First-principles data

[r²SCANh] Fe2BP3O12 (#176): average volume per atom = 11.5 Å3/atom; vs experimental value: volume = 11.49 Å³/atom (293 K, diffraction)
[PBE] spinel Co3S4: average volume per atom = 14.3 Å3/atom; vs experimental value: volume = 14.91 Å³/atom (diffraction)
[PBEsol] B1 KI: average volume per atom = 43.0 Å3/atom; vs experimental value: volume = 43.78 Å³/atom (diffraction)
[PBE] pyrite-type OsS2 (Pa-3): average volume per atom = 15.1 Å3/atom; vs experimental value: volume = 14.79 Å³/atom (diffraction)
[vdW-DF2] monoclinic Cu2GeS3: average volume per atom = 20.9 Å3/atom
[BLYP] CsLiSO4 (#62): average volume per atom = 17.8 Å3/atom; vs experimental value: volume = 16.19 Å³/atom (diffraction)
[MS2] ordered In0.5Al0.5P (#122): average volume per atom = 22.8 Å3/atom
[PBE+D3] Ni2TaAl (#225): average volume per atom = 13.0 Å3/atom
[HSE06+D3] ZnBr2 (#142): average volume per atom = 28.4 Å3/atom; vs experimental value: volume = 29.42 Å³/atom (diffraction)
[vdW-DF3-opt2] NaFeO2 (#33): average volume per atom = 13.4 Å3/atom; vs experimental value: volume = 13.60 Å³/atom (diffraction)
[optB88-vdW] Heusler Mn2VAl (#225): average volume per atom = 12.2 Å3/atom
[HSE06+D3] diamond cubic Sn: average volume per atom = 33.7 Å3/atom; vs experimental value: volume = 34.19 Å³/atom (diffraction)
[PBE0] tetragonal CsAuBr3 perovskite: average volume per atom = 37.1 Å3/atom
[PBE+D3] CsCl-type ScPt: average volume per atom = 17.3 Å3/atom; vs experimental value: volume = 17.45 Å³/atom (diffraction)
[BLYP] Cd2SiO4 (#70): average volume per atom = 13.5 Å3/atom
[r²SCAN+D4] CrBr3 (#148): average volume per atom = 26.9 Å3/atom; vs experimental value: volume = 25.74 Å³/atom (diffraction)
[revTPSS] TaFe2 (P63/mmc): average volume per atom = 12.6 Å3/atom
[r2SCAN] CsH2PO4 (#11): average volume per atom = 14.5 Å3/atom; vs experimental value: volume = 14.67 Å³/atom (diffraction)
[BLYP] B19 TiPd (Pmma): average volume per atom = 16.4 Å3/atom; vs experimental value: TiPd (Pm-3m): volume = 16.08 Å³/atom (diffraction)
[AM05] Li2SiO3 (#36): average volume per atom = 10.0 Å3/atom; vs experimental value: volume = 9.84 Å³/atom (diffraction)
[r²SCAN+D4] LiN3 (C2/m): average volume per atom = 10.5 Å3/atom
[optB88-vdW] B20 RuGe (P213): average volume per atom = 14.7 Å3/atom
[BLYP] scheelite-type EuWO4: average volume per atom = 15.2 Å3/atom
[r2SCAN] Ba3GeS5 (#62): average volume per atom = 28.0 Å3/atom; vs experimental value: volume = 27.49 Å³/atom (296 K, diffraction)
[revPBE+D3] Tl2TeI6 (P21/c) (remark: D3 may have made this false): average volume per atom = 43.3 Å3/atom; vs experimental value: volume = 40.12 Å³/atom (diffraction)
[HSEsol] Fe2P-type Ni2P: average volume per atom = 10.4 Å3/atom; vs experimental value: volume = 11.17 Å³/atom (diffraction)
[PBEsol] Sr(OH)2 (#62): average volume per atom = 11.2 Å3/atom
[PBE0] NaCl-type LiH: average volume per atom = 8.0 Å3/atom; vs experimental value: volume = 8.45 Å³/atom (diffraction)
[r²SCAN+U, at 300 K with vibrations] YCrO4 (I41/amd): average volume per atom = 13.3 Å3/atom; vs experimental value: volume = 13.17 Å³/atom (diffraction)
[SCAN] zinc-blende CuCl (#216): average volume per atom = 19.1 Å3/atom; vs experimental value: volume = 19.90 Å³/atom (diffraction)
[vdW-DF2] Na2ZnGe2Se6 (#140): average volume per atom = 29.3 Å3/atom; vs experimental value: volume = 25.62 Å³/atom (293 K, diffraction)
[AM05] pyrite-type RuO2: average volume per atom = 9.3 Å3/atom; vs experimental value: RuO2 (P42/mnm): volume = 10.46 Å³/atom (diffraction)